| Compound | Space group | Case | Method | Remark | Result | lab value |
|---|---|---|---|---|---|---|
| Ta3PtSi4 | Pm | - | r²SCAN | - | average DOS within approximately ±0.2 eV of the Fermi level 0.462 states/eV per atom | - |
| AgIn2 | R-3m | - | r²SCAN+rVV10 | - | average DOS within approximately ±0.2 eV of the Fermi level 0.361 states/eV per atom; average vF 12.00 10⁵ m/s | - |
| monoclinic BaBiO3 | C2/m | +1% biaxial strain in the (100) plane | PET-OMAD-S (machine-learned potential) | - | cell volume per atom 17 Å^3/atom | unstrained BaBiO3 (C2/m): volume 16.35 Å³/atom (diffraction) |
| Ga4N3As | P3m1, trigonal | +3% strain applied along the [1-100] axis | LDA | - | lattice constant a 3.376 angstrom; cell length c 11.19 angstrom; ρ 6.059 g/cm3; mean nearest-neighbour distance 1.992 angstrom; shortest As–X distance (X in the first shell) 2.290 angstrom; largest As–ligand distance in the first coordination shell 2.455 angstrom | - |
| Zn3SeTe2 | P3m1, trigonal | - | PBEsol | - | compression modulus 54 GPa | - |
| FeSiAs | F-43m, cubic | - | LDA | - | compression modulus 163 GPa | - |
| HgZn4Se4Te | Imm2 | - | PBE | - | directionally averaged hole effective mass (harmonic mean) 0.122 m_e | - |
| IrCoNiSi6 | I4mm, tetragonal | - | SevenNet-l3i5 (machine-learned potential) | without LO-TO splitting | maximum zone-center phonon frequency (no LO-TO splitting) 383 cm⁻¹ | - |
| WMoB4 | R-3m, rhombohedral | +1.5% (10-10) biaxial strain, out-of-plane dimension fixed | PBEsol | - | mean nearest-neighbour distance 1.941 angstrom; shortest W–X distance (X in the first shell) 2.230 angstrom; largest W–ligand distance in the first coordination shell 2.407 angstrom | - |
| Co2GePd2Si5 | P4mm, tetragonal | - | MACE-MPA-0 (machine-learned potential) | doubtful: it relaxed to a cell whose proportions differ from the given one's by over 8% | lowest ω_opt(Γ) (< 0 if imaginary) -83.03 cm⁻¹ | - |
| Nb3Sb | Pm-3n, cubic | - | PBE | - | cell volume per atom 19 Å^3/atom | volume 18.19 Å³/atom (diffraction) |
| TaMoIrAg | Pmm2, orthorhombic | - | LDA | - | cell volume per atom 15 Å^3/atom | - |
| TiMo | Cmmm, orthorhombic | biaxially strained by +1% in the (001) plane | EAM (force field) | doubtful: it relaxed to a cell whose proportions differ from the given one's by over 8% | cell volume per atom 17 Å^3/atom | - |
| Mn3Ni | Pm-3m, cubic | - | PBEsol | doubtful; without LO-TO splitting | maximum zone-center phonon frequency (no LO-TO splitting) 268 cm⁻¹ | - |
| KPtIn | F-43m, cubic | - | SevenNet-0 (machine-learned potential) | without LO-TO splitting | maximum zone-center phonon frequency (no LO-TO splitting) 157 cm⁻¹ | - |
| Ge2SSe | - | nanosheet, uniaxial ΔL/L0 = +1% along the in-plane direction orthogonal to a shortest lattice vector | PBEsol | doubtful | lattice parameter b 4.110 angstrom | - |
| B3P2As | I-4m2, tetragonal | - | PBEsol | - | cell volume per atom 12 Å^3/atom | - |
| ScInAlN3 | P3m1, trigonal | - | AM05 | - | theoretical bandgap energy 1.6 eV | - |
| cubic perovskite BaMoO3 | - | - | PBEsol | without LO-TO splitting | maximum zone-center phonon frequency (no LO-TO splitting) 561 cm⁻¹ | - |
| ScInGa2O6 | R3, rhombohedral | biaxially strained by -1.5% in the (0001) plane | r²SCAN | - | strain along the (0001) plane normal 1.333 % | - |
| Ni5Zn4Ga | P4/m, tetragonal | ε = -3.6% along [001], all other strain components zero | PBE | - | average DOS within approximately ±0.2 eV of the Fermi level 0.445 states/eV per atom; E_strain 11.01 meV/atom; longitudinal stress in uniaxial tension (+) or compression (−) -8.241 GPa | - |
| In2CS | R3m | - | PET-MAD-S 1.6 (machine-learned potential) | without LO-TO splitting | maximum zone-center phonon frequency (no LO-TO splitting) 546 cm⁻¹ | - |
| MgSc6HfO12 | C2, monoclinic | - | r²SCAN | - | average electron effective mass 0.78 m_e | - |
| Cu2SiO4 | I41/amd, tetragonal | +0.75% strain applied along the [001] axis | PBEsol | - | lattice constant a 5.390 angstrom; cell length c 10.23 angstrom; ρ 4.900 g/cm3; mean nearest-neighbour distance 1.726 angstrom; shortest O–X distance (X in the first shell) 1.647 angstrom; largest O–ligand distance in the first coordination shell 1.647 angstrom | - |
| α-GeTe | R3m | at 6 GPa | LDA | - | theoretical bandgap energy 0.0 eV | GeTe (R3m) at ambient pressure: optical gap 0.5 eV |
| Al5In3P2As2Sb4 | Cm, monoclinic | biaxially strained by +0.8% in the (010) plane | optB88-vdW | - | theoretical bandgap energy 0.4 eV | - |
| Al3SbAs2 | P3m1, trigonal | +6.75% shear deformation between [11-20] and [1-100] | HSE06@PBE | - | theoretical min. direct gap 0.873 eV | - |
| YAlO3 | R32 | - | PBEsol | doubtful | directionally averaged hole effective mass (harmonic mean) 1.652 m_e | - |
| MoW3Se8 | - | nanosheet, +2% in-plane biaxial strain | GFN1-xTB (tight binding) | - | E_strain 8.731 meV/atom; mean normal membrane stress (tension positive) 2.142 N/m | - |
| NbMoS4 | - | sheet, -0.75% uniaxial strain in its plane, at right angles to a shortest lattice vector | PBE | - | average DOS within approximately ±0.2 eV of the Fermi level 0.486 states/eV per atom | - |
| TaNb | Cmmm | - | r²SCAN | - | E_form 0.0 eV atom⁻¹ | - |
| h-ScN | P63/mmc, hexagonal | - | r²SCAN | - | lowest ω_opt(Γ) (< 0 if imaginary) 260.9 cm⁻¹; orientationally averaged electronic relative permittivity εr,∞ 6.968; direction-averaged n(0) 2.640 | ScN (Fm-3m): electronic permittivity 8.3 (film, spectroscopic ellipsometry), refractive index 2.46 |